Calculated properties

La5SeP4 in R-3m by DFT-PBEsol => mean atomic volume 26.9 Å³/atom
TaNb4N5 in R-3m, pressurized to 3 GPa by DFT-PBEsol => mean atomic volume 10.4 Å³/atom
U2N3 in P-3m1 by DFT (LDA) => mean atomic volume 12.9 Å³/atom [expt.: volume 13.82 Å³/atom (diffraction)]
ZnS (zinc sulphide) in P3m1, biaxially strained by -0.8% in the (11-20) plane by DFT-PBEsol => mean atomic volume 19.1 Å³/atom [expt.: unstrained ZnS (8-layer polytype, P63mc): volume 19.71 Å³/atom (diffraction)]
C22F14 (perfluoropentacene) in C2/m by DFT (LDA) => mean atomic volume 11.3 Å³/atom [expt.: volume 12.50 Å³/atom (diffraction)]
W2Si in P-31m by DFT-PBEsol => mean atomic volume 17.5 Å³/atom
InGa5BP7 in R3m by DFT-r2SCAN => mean atomic volume 19.8 Å³/atom
SnB2VO6 in R-3, uniaxial strain ε = -1.6% along [0001] by DFT-HSE06 => mean atomic volume 10.8 Å³/atom
RuSi in Fm-3m by DFT-r2SCAN => mean atomic volume 14.3 Å³/atom
NbHf2Te3SSe2 in Cm by optB88-vdW => mean atomic volume 26.8 Å³/atom
C6H2Ga2Cl2O4 in P-1, uniaxial strain ε = -0.8% along [100] by HSE06+D3 => mean atomic volume 13.2 Å³/atom
InAlPSb in P-4m2 by PET-OMAD-S (machine-learned potential) => mean atomic volume 26.9 Å³/atom
Ni2ZnSi2 in C2/m by DFT (LDA) => mean atomic volume 13.2 Å³/atom
CrRh in Pm-3m by DFT-PBEsol => mean atomic volume 13.4 Å³/atom
La3Li3Sb4 in I-43d by DFT-r2SCAN => mean atomic volume 25.5 Å³/atom
C2H7ClN4O5 in P2_1/c, pressurized to 4 GPa by rVV10 => mean atomic volume 8.2 Å³/atom